Formula & Space group & experiment & Functional & Remark & Highest Γ-point phonon frequency [cm^-1] \\
\hline
I1 Li1 & No. 225 & I1 Li1 (Fm-3m): highest zone-centre phonon = 144 cm⁻¹ (film, far-infrared transmission) & vdW-DF2 & without LO-TO splitting & 66 \\